DFT results

Formula, Symmetry, System, Theory, Remark, Theoretical smallest direct gap [eV], observed
MoSeS (molybdenum sulfoselenide), No. 187, -, HSE06@PBE, -, 1.973, -
Mg4CBr4, I4/mmm, -, HSE06@PBE, -, 1.784, -
WO3, Pm-3m, -, PBE0@PBE, -, 3.765, "WO3 (P21/c): smallest direct gap 3.5 eV (direct optical gap, photoelectrochemical)"
As2O5 (diarsenic pentoxide), No. 43, -, HSE06@PBE, -, 4.046, -
Bi2TiZn, No. 156, -, LAK, -, 0.835, -
MoO3 (molybdic oxide), -, "two-dimensional structure, -1.2% biaxial strain in its plane", HSE06@PBE, -, 3.954, -
8H-carborundum, No. 186, +0.75% uniaxial strain along [11-20], optB88-vdW, -, 2.996, "unstrained SiC (cubic, F-43m): smallest direct gap 6.0 eV (300 K)"
WSSe, No. 6, -3.6% biaxial strain in the (001) plane, GW (G0W0@PBE), -, 1.333, "WSSe (alloy, P63/mmc): optical gap 1.77 eV (1 layer, micro-photoluminescence peak)"
InGa3N4, No. 8, -, PBE0@PBE, -, 2.597, "InGa3N4 (alloy, P63mc): band gap 2.55 eV (film, 105 nm, 295 K, optical transmission)"
LuAl3N4, P3m1, -, PBE, -, 2.957, -
WMoSe2Te2, P-6m2, -0.75% biaxial strain in the (0001) plane, LDA, -, 0.645, -
Tl2ClBr, No. 123, -, HSE06@PBE, -, 2.698, -
Ga4SnSe7, No. 7, -, GLLB-SC, -, 2.845, band gap 2.55 eV
Ge3SnO8, No. 12, -, r2SCAN, -, 2.036, -
MoW3O12, No. 75, -1% biaxial strain in the (001) plane, HSE06@PBE, -, 2.347, -
Al3As2Sb, No. 156, "+1% biaxial strain in the (0001) plane, other dimensions held", PBE0@PBE, -, 1.651, -
SnGe2N4, No. 74, -2% biaxial strain in the (001) plane, HSE06@PBE, -, 2.256, -
AlGaSb2, No. 31, -, B3LYP+D3(BJ)-ATM, -, 1.368, -
TaNbS5, P21/m, -, PBEsol, doubtful: it relaxed to a cell whose proportions differ from the given one's by over 8%, 0.937, -
MgAgAs-type SnAuSc, -, -, GW (G0W0@PBE), -, 1.643, -
matlockite-type calcium hydride bromide, -, -, PBE+D3(BJ), -, 3.863, -
ScAlO3 (scandium orthoaluminate), No. 161, "+3.6% uniaxial strain along [11-20], other dimensions held", PBE, -, 4.608, -
Sn2GeSiO8, No. 65, "+2.4% uniaxial strain along [001], other dimensions held", GW (G0W0@PBE), -, 2.692, -
Pb2LiRbCl6, No. 123, -, LDA, -, 1.463, -
Al2Tl2SSe3, No. 156, -2.4% uniaxial strain along [1-100], HSE06, -, 1.289, -
InSc2YN4, No. 139, -, AM05, -, 0.570, -
InScO3, No. 194, at 9 GPa, PBE, -, 2.514, -
W2ZnMgO8, No. 3, at 12 GPa, B3LYP, -, 4.759, -
rock-salt MgSe, Fm-3m, +0.75% uniaxial strain along [110], PBEsol, -, 2.087, "unstrained MgSe (zinc blende, F-43m): band gap 4.05 eV (300 K)"
ZrSiO4 (zirconium orthosilicate), No. 65, -, GW (G0W0@LDA), -, 3.392, -
AgLaO2, I41/amd, -, HSE03, -, 2.456, -
CdZnO2, Pmc21, -, HSEsol, -, 1.461, -